Computed values

1. Ge$_2$STe (space group Cm), (010)-oriented surface, t$_{film}$ = 6.0 Å: PBE VBM depth below vacuum 5.01 eV
2. MoSeTe (space group P6$_3$mc), 2D form, 2 layers thick: HSEsol theoretical VBM–CBM gap 1.15 eV
3. delafossite CuInO$_2$, (11-20)-oriented surface, t$_{film}$ = 8.4 Å: r2SCAN surface energy σ 1.09 J m⁻²
4. W$_2$MoSi$_6$ (space group C222), (001)-oriented surface, t$_{film}$ = 19.8 Å: PBEsol surface energy σ 2.24 J m⁻²
5. TiSiC$_2$ (space group P6$_3$mc), (11-20)-oriented surface, t$_{film}$ = 6.4 Å: PBE VBM depth below vacuum 4.49 eV
6. CoFe (space group P-6m2): MACE-MPA-0 (machine-learned potential) mean atomic volume 11.6 A^3/atom; vs lab value: CoFe (Pm-3m): volume = 11.66 Å³/atom (diffraction)
7. GeSi$_3$ (space group P3m1), $\mathrm{As_{Si}}$ (site 8 of 9), on 1 of 36 sublattice sites: LDA theoretical E$_{gap}$ (HOMO-LUMO) 0.000 eV
8. Bi$_2$Te$_2$S (space group R-3m), 2D form, 2 layers thick: LDA VBM depth below vacuum 5.33 eV
9. PtPd$_2$ (space group I4/mmm), (001)-oriented surface, t$_{film}$ = 11.9 Å: PBEsol DOS near E$_F$ (about ±0.2 eV) 2.066 states/eV per atom
10. PtNi$_3$Al$_4$ (space group C2/m): PBE DOS near E$_F$ (about ±0.4 eV) 0.398 states/eV per atom
11. BAs (space group P-6m2), 2D form, 4 layers thick: vdW-DF2 theoretical lowest direct band-gap energy E$_{dir}$ 0.723 eV; vs lab value: bulk BAs (F-43m): smallest direct gap = 4.12 eV (298 K, ellipsometry)
12. Al$_3$S$_4$ (space group Fd-3m), $\mathrm{V_{Al}}^{0}$ (4-fold site), 56 atoms per supercell: AM05 DOS near E$_F$ (about ±0.4 eV) 0.162 states/eV per atom